Ba2 Cu2 O3 (P1̄, triclinic)
functional: hybrid DFT (HSE06)
lattice constant a: 4.067 Å
lattice constant b: 5.676 Å
lattice constant c: 6.952 Å
density: 5.002 g/cm³
mean distance to the nearest neighbour: 2.000 Å
mean distance from Ba to its 3 nearest neighbours: 2.567 Å

NiWO₄ (nickel tungsten oxide) (P2/c, monoclinic), (010)-oriented surface, 16.9 Å slab
functional: HLE16
remark: not the ground state
electron affinity: 9.12 eV

Bi2 O6 Se1 (Ccce, orthorhombic), (110)-oriented surface, 8.0 Å slab
functional: HISS+SOC
theoretical smallest direct gap: 4.225 eV

Ag1 S3 Sc1 Sn1 (Cmcm, orthorhombic)
functional: hybrid DFT (HSE06)
theoretical band gap: 1.28 eV

Cu3 Ge1 Mg2 (R3̄m, rhombohedral), V_Ge× center, 24-atom host supercell, chemical potentials taken from the elemental phases
functional: DFT (PBEsol)
formation energy: 1.61 eV

B3 Ga4 P7 (Cm, monoclinic), V_P× center (site 5 of 7), 42-atom host supercell, chemical potentials taken from the elemental phases
functional: PBEsol+D3
remark: doubtful: it includes the strain energy of another functional's geometry
formation energy: 2.87 eV

ScHfIr2 (P4/mmm), Ti substituting for Sc, 1 in 8
functional: hybrid DFT (HSE06)
density of states within about 0.4 eV of the Fermi level: 0.392 states/eV per atom

Al4 Cu3 Mn1 (P4/mmm, tetragonal), (110)-oriented surface, 4.1 Å slab
functional: PBEsol+DMFT
largest lasting moment of a d shell in the paramagnet: 3.651 μB
largest instantaneous moment of a d shell: 3.763 μB

VPt3S4Se4 (Pm)
functional: vdW-DF
largest spin moment on one atom: 1.150 μB

As1 O3 Sc1 (R3m, rhombohedral)
functional: SOGGA11
theoretical band gap: 4.15 eV

B5N4P (I-4m2)
functional: DFT (r2SCAN)
volume: 6.9 Å³/atom

Co2 Fe3 Ni5 (P3m1, trigonal), Zn_Co center (next to 6 Co and 6 Ni), 12.5% Zn-doped
functional: N12
density of states within about 0.4 eV of the Fermi level: 1.351 states/eV per atom
spin polarisation near the Fermi level: -33.74 %
net spin moment of the cell: 49.27 μB
largest spin moment on one atom: 2.361 μB

Au1 Cu3 Pd2 (P4/mmm, tetragonal)
functional: DFT (PBEsol)
lowest optical phonon at the zone centre (negative if imaginary): 91.98 cm⁻¹

L12 Cu₃Zn, (111)-oriented surface, 8.4 Å slab
functional: AM05
remark: doubtful: it includes the strain energy of another functional's geometry
surface energy: 1.82 J/m2

Co5 Fe3 Ni2 (Cm, monoclinic), Mn_Fe center (site 1 of 3), substitution level 1/9
functional: DFT (PBEsol)
remark: doubtful
lattice constant a: 15.16 Å
lattice constant b: 2.454 Å
lattice constant c: 5.864 Å
mean distance from the doped site to its 12 nearest neighbours: 2.456 Å
change in volume per atom: -0.689 %

Al1 Pd4 (P2₁3, cubic), (001)-oriented surface, 9.9 Å slab
functional: DFT (LDA)
density of states within about 0.2 eV of the Fermi level: 0.528 states/eV per atom

SrGeF₆ (strontium hexafluorogermanate) (Fm3̄m, cubic), (110)-oriented surface, 11.9 Å slab
functional: PET-MAD-S 1.6 (machine-learned potential)
surface energy: 0.60 J/m2

Cd2Zn2Se3Te (R3m), Cu substituting for Cd (site 1 of 2), 1 in 8
functional: DFT (PBEsol)
remark: doubtful
net spin moment of the cell: 0.186 μB
largest spin moment on one atom: 0.050 μB

Cu4 La1 S4 Te4 Y3 (P1, triclinic)
functional: PET-MAD-S 1.6+D3(BJ) (machine-learned potential)
formation energy: -1.45 eV/atom

Ca5MnSe6 (C2/m), Sb substituting for Se (site 2 of 2), 1 in 18
functional: DFT (r2SCAN)
lattice constant a: 7.207 Å
lattice constant b: 12.46 Å
lattice constant c: 7.211 Å
mean distance from the doped site to its 6 nearest neighbours: 3.025 Å
change in volume per atom: 1.214 %

As1 Ba1 Cu1 (P6̄m2, hexagonal)
functional: rev-vdW-DF2
theoretical band gap: 0.00 eV

Tb1 Tl3 (Pm3̄m, cubic)
functional: LDA+U
remark: not the ground state
volume: 24.6 Å³/atom
lab value: volume 25.61 Å³/atom (diffraction)

hexagonal close-packed titanium, Cu_Ti center, substitution level 1/36
functional: SevenNet-l3i5 (machine-learned potential)
substitution energy: -0.14 eV

CaCoSi (P4/nmm), (100) surface, 5.8 Å film
functional: DFT (PBEsol)
surface energy: 1.35 J/m2

Si1 Ta1 (Pnma, orthorhombic)
functional: HSE12s+SOC
volume: 15.1 Å³/atom

Ag1 In1 Se1 Te1 (I2₁2₁2₁, orthorhombic)
functional: SOGGA
shear modulus (Hill average): 13.73 GPa
Young's modulus (Hill average): 37.74 GPa
energy of mixing from AgInTe2 and AgInSe2 in the I-42d structure: 11.64 meV/atom
Poisson's ratio (Hill average): 0.374
longitudinal speed of sound in a polycrystal: 3.370 km/s
transverse speed of sound in a polycrystal: 1.512 km/s

tetragonal ZnV₂O₄, Cd_Zn center, substitution level 1/4
functional: r²SCAN+D3(BJ)-ATM
remark: not the ground state
substitution energy: 1.02 eV

Cd4 Se1 Te6 Zn3 (R3m, rhombohedral), Te_Cd× center (site 1 of 4), 42-atom host supercell, chemical potentials taken from the elemental phases
functional: DFT (r2SCAN)
formation energy: 2.63 eV

Pd5In (R32)
functional: MS-B86bl
density of states within about 0.4 eV of the Fermi level: 1.029 states/eV per atom

Cd4SnGeO8 (C2/m), neutral O vacancy (next to 3 Cd and 1 Sn), 28-atom cell
functional: hybrid DFT (HSE06)
theoretical widest gap near the Fermi level: 1.050 eV
theoretical gap between filled and empty levels: 1.050 eV

Cr (Pm-3n)
functional: DFT (LDA)
density of states within about 0.2 eV of the Fermi level: 0.708 states/eV per atom

La1 Mg2 Pd1 (Cmcm, orthorhombic), Al_Mg center, substitution level 1/12
functional: hybrid DFT (HSE06)
density of states within about 0.4 eV of the Fermi level: 0.442 states/eV per atom